crystal, symmetry, system, functional, remark, ω_max(Γ) [cm^-1], lab value
orthorhombic GaAlPN, "Pmm2, No. 25", -, DFT (PBEsol), without LO-TO splitting, 573, -
rhombohedral WTiS2Se2, "R3m, No. 160", on the lattice of WSnS2Se2, r2SCAN+rVV10, without LO-TO splitting, 386, -
GeSe, R-3m, +1.2% shear strain between [1-100] and [11-20], DFT (LDA), without LO-TO splitting, 256, "unstrained GeSe (gamma, hexagonal layered, P63mc): highest zone-centre phonon 269 cm⁻¹ (Raman spectroscopy)"
trigonal InAl3P3Bi, "P3m1, No. 156", -, PET-MAD-S 1.6 (machine-learned potential), without LO-TO splitting, 442, -
tetragonal KLiZnSe2, "I-4m2, No. 119", -, DFT (PBEsol), without LO-TO splitting, 383, -
tetragonal Ti2NiH2, "I4/mmm, No. 139", -, PET-OMat-S (machine-learned potential), without LO-TO splitting, 1278, -
orthorhombic Fe2Pd, "Cmmm, No. 65", -, hybrid DFT (HSE06), "doubtful: the run may have ended in a false, metastable or unconverged electronic or spin state; without LO-TO splitting", 309, -
InAu2Bi, Pm, at 8 GPa, DFT (r2SCAN), without LO-TO splitting, 140, -